Formula; Symmetry; System; Method; Remark; Calculated band gap [eV]; observed
tetragonal BaUO2F4; I-4, #82; -; HSE06 hybrid DFT; -; 4.97; -
tetragonal CsHfF5; P4/m, #83; -; r2SCAN+rVV10; -; 7.38; -
orthorhombic HoTiTaO6; Pna2_1, #33; start: r²SCAN; GW (G0W0 from r2SCAN); 4f levels left out; 5.23; -
tetragonal In4SiS4; I-4, #82; -; HSE06 hybrid DFT; -; 2.13; -
tetragonal ZnAl2Te; P4/mmm, #123; -; r2SCAN+rVV10; -; 0.00; -
tetragonal Mg6SbPN2; P4/mmm, #123; -; HSE06 hybrid DFT; -; 1.79; -
trigonal K2ZnSnAs2; P3m1, #156; -; r2SCAN meta-GGA; -; 0.75; -
tetragonal RbTiF5; P4/m, #83; -; HSE06 hybrid DFT; -; 6.28; -
monoclinic Ga2Te3; Cc, #9; -; HSE06 hybrid DFT; -; 1.36; Ga2Te3 (sphalerite type, F-43m): band gap 1.1 eV
BaCu2SnS4; P3121; -; HSE06 hybrid DFT; -; 1.61; band gap 1.96 eV (powder)
monoclinic Rb4Na2Zn2O5; C2/m, #12; -; HSE06 hybrid DFT; -; 2.99; -
β-HfNCl; -; start: r²SCAN; GW (G0W0 from r2SCAN); -; 3.53; band gap 3.5 eV (β, indirect, approximate)
tetragonal Li2BaGeO4; I-42m, #121; -; HSE06 hybrid DFT; -; 5.70; -
monoclinic NaLiSiS3; Cc, #9; -; r2SCAN meta-GGA; -; 3.61; -
Ra2P2Se6; R-3m; -; HSE06 hybrid DFT; -; 1.77; -
tetragonal ZnBe3Te4; I-42m, #121; -; DD-r2SCANH with spin-orbit coupling; -; 2.78; -
Li2PdS2; Immm; -; HSE06 hybrid DFT; -; 1.87; -
Pb2ZrTiO6; R3; -; HSE06 hybrid DFT; -; 3.75; -
rhombohedral TlLuSe2; R-3m, #166; -; HSE06 hybrid DFT; -; 1.50; -
monoclinic RbGeF3; P2_1/m, #11; -; r2SCAN meta-GGA; -; 3.97; -
cubic MoTc3; Pm-3m, #221; -; r2SCAN meta-GGA; -; 0.00; MoTc3 (phase not stated): band gap 0 eV (a metal, no gap)
TlCdAsTe3; Pc; -; HSE06 hybrid DFT; -; 0.96; -
rhombohedral KLiBr2; R-3m, #166; -; HSE06 hybrid DFT; -; 5.67; -
tetragonal Li2MgZrO4; I-4m2, #119; -; GW (G0W0 from r2SCAN); -; 5.64; -
ScAl2BC2O2; P-3m1; -; r2SCAN meta-GGA; -; 1.82; -
rhombohedral Li2BeF4; R-3, #148; -; HSE06 hybrid DFT; -; 10.10; -
monoclinic Sr2RhTaO6; P2_1/c, #14; -; r2SCAN meta-GGA; -; 1.65; -
KBa2H2I3; I4/mmm; -; HSE06 hybrid DFT; -; 3.97; -
cubic CsPaO3; Pm-3m, #221; -; HSE06 hybrid DFT; -; 4.78; -
tetragonal CoTaO4; I4_1md, #109; -; r2SCAN meta-GGA; -; 1.39; -
orthorhombic Hf(SO4)2·4H2O; Fddd, #70; -; HSE06 hybrid DFT; -; 6.66; -
monoclinic SrNbVO6; Cm, #8; -; r2SCAN meta-GGA; -; 2.81; -